Computed values

## Sr2AuO2Cl (space group R-3m)
PBEsol results
volume: 22 Å³/atom

## Si2Te (space group Cmcm), at 2 GPa
SCAN+rVV10 results
volume: 25 Å³/atom

## FeB-type HfSi (space group Pnma)
HSE06 results
volume: 17 Å³/atom
expt.: volume = 16.97 Å³/atom (diffraction)

## LaAg2Ga2 (space group I4/mmm)
r2SCAN+SOC results
volume: 21 Å³/atom